Computed values

compound & space group & case & functional & mean atomic volume [Å^3/atom] & observed \\
\hline
TiOCl (titanium(III) oxychloride) & Pmmn, orthorhombic & - & r2SCANh & 18 & volume = 17.06 Å³/atom (diffraction) \\
B3 aluminum antimonide & - & - & HSEsol & 29 & volume = 28.86 Å³/atom (diffraction) \\
CeRh3 & Pm-3m & - & BLYP & 18 & volume = 16.28 Å³/atom (diffraction) \\
B2 cobalt aluminide & Pm-3m, cubic & - & r2SCAN0 & 12 & - \\
antifluorite lithium selenide & - & - & r2SCAN+D3 & 17 & volume = 18.05 Å³/atom (diffraction) \\
delafossite silver indium oxide & R-3m, rhombohedral & - & HSE06+D3 & 14 & volume = 14.63 Å³/atom (diffraction) \\
rocksalt samarium monotelluride & - & 4f in valence & LDA & 31 & - \\
LaAl & Cmcm & - & r2SCAN0 & 27 & - \\